Computed values

WRuNi2 (P4/mmm, tetragonal); MACE-MPA-0 (machine-learned potential); volume 12.7 Å³/atom
ordered CdS0.5Te0.5 (R3m, rhombohedral); GGA-PBEsol; volume 29.0 Å³/atom
BaSrLa2N2Se2 (Pc); PET-OMat-S (machine-learned potential); volume 29.2 Å³/atom
Ca4IrCu (C2/c, monoclinic); GGA-PBEsol; volume 26.9 Å³/atom
AgZnVO4 (I-4, tetragonal); GGA-PBEsol; volume 14.9 Å³/atom
HfTiMoC2N (Imm2, orthorhombic); GGA-PBEsol; volume 10.6 Å³/atom
ordered AgAlS0.5Te1.5 (C2, monoclinic); r²SCAN; volume 28.0 Å³/atom
Co2Ni (I4/mmm, tetragonal); PET-OMat-S (machine-learned potential); volume 10.8 Å³/atom
CrCo4Rh4 (Cm, monoclinic); MACE-MPA-0 (machine-learned potential); volume 12.7 Å³/atom
V5InBC (Imm2, orthorhombic); GGA-PBEsol; volume 12.2 Å³/atom
Mo7W2Ir3Pt3Al9 (P1, triclinic); PET-OMAD-S (machine-learned potential); volume 14.8 Å³/atom
TiBiSe2 (P-6m2, hexagonal); GGA-PBEsol; volume 23.5 Å³/atom
ZnCoTe2O6 (P21/c); r2SCAN+rVV10; volume 11.9 Å³/atom
Ta4VPd (Amm2, orthorhombic); optPBE-vdW; volume 17.0 Å³/atom
FeCo2Pd2 (Cm, monoclinic); EAM (force field) (remark: doubtful); volume 12.9 Å³/atom
Fe6Co2PdPtNi6 (Fmm2, orthorhombic); EAM (force field); volume 11.6 Å³/atom
Cs2HfCl5I (I4mm, tetragonal); r²SCAN; volume 34.8 Å³/atom
ordered In0.2Ga0.8N (P1, triclinic); PET-OMat-S (machine-learned potential); volume 12.5 Å³/atom
Pd3Tl2SeS (R3m, rhombohedral); HSE; volume 20.6 Å³/atom
hcp Co (P63/mmc); GGA-PBEsol; volume 10.3 Å³/atom [measured: volume 11.08 Å³/atom (diffraction)]
AlInGa4SeS5 (Cm, monoclinic); HSE06+D3; volume 23.5 Å³/atom
MgAu8Ga2 (C2/m, monoclinic); GGA-PBEsol; volume 16.8 Å³/atom
NaLa2TlSe4 (P2/m, monoclinic); HSE; volume 30.9 Å³/atom
ordered In0.8Al0.1Ga0.1P0.6Sb0.4 (C2, monoclinic); GGA-PBEsol; volume 27.7 Å³/atom
La2Cu3CdSn4 (P-4m2, tetragonal); GGA-PBEsol; volume 21.9 Å³/atom
Fe2Pt3Ni4 (C2/m, monoclinic); HSE; volume 13.2 Å³/atom
ordered ScPt5Sb0.5As0.5 (I4/mmm, tetragonal); vdW-DF3-opt1; volume 16.7 Å³/atom
Ti2TaSb (P4/mmm, tetragonal); SevenNet-0 (machine-learned potential); volume 18.5 Å³/atom
Mg2SiO4 (Fddd, orthorhombic); MACE-MPA-0+D3(BJ) (machine-learned potential); volume 10.5 Å³/atom [measured: Mg2SiO4 (Pnma): volume 10.37 Å³/atom (298 K, diffraction)]
ZrIrAl2 (Cmcm); GGA-PBEsol; volume 16.8 Å³/atom
Na2TlPS4 (I-42m, tetragonal); r²SCAN; volume 25.0 Å³/atom
MnHfF6 (R-3, rhombohedral); r²SCAN; volume 16.1 Å³/atom